DFT results

Compound	Symmetry	Case	Method	Remark	Result	experimental value
ordered In$_2$Si$_{0.5}$Ge$_{1.5}$O$_7$	R$\bar{3}$m	-2% uniaxial strain along [1-100]	PBE	-	volume 11 A^3/atom	-
fcc cobalt	-	-	PBE	-	volume 11 A^3/atom	volume = 11.17 Å³/atom (diffraction)
ordered PbS$_{0.25}$Se$_{0.5}$Te$_{0.25}$	Pm	-	rev-vdW-DF2	-	mass density 7.835 g cm⁻³; mean nearest-neighbor separation 2.972 Å; a-axis lattice constant 4.414 Å; b lattice parameter 4.387 Å; cell parameter along the c axis 12.55 Å; conventional unit cell angle β 90.36 deg	-
Y$_4$InN$_5$	R$\bar{3}$m	-	PBEsol	-	elastic Debye temperature θ$_D$ 558.7 K	-
aluminum arsenide (AlAs)	-	-3% biaxial strain in the (001) plane	PBE	-	volume 23 A^3/atom	unstrained AlAs (F-43m): volume = 22.67 Å³/atom (diffraction)
TaTi$_2$SnSe$_8$	P2/m	at 4 GPa	r2SCAN+D3(BJ)	doubtful	density of states N(E) averaged over approximately E$_F$ ± 0.4 eV 0.294 states/eV per atom	-
Co$_5$Ni$_2$SiGe$_3$	P$\bar{6}$m2	at 12 GPa	PBEsol	-	calculated bandgap 0.0 eV	-
In$_3$NPAs	P3m1	-	PBEsol	doubtful: it includes the strain energy of another functional's geometry	ΔE$_f$ 0.0 eV atom⁻¹	-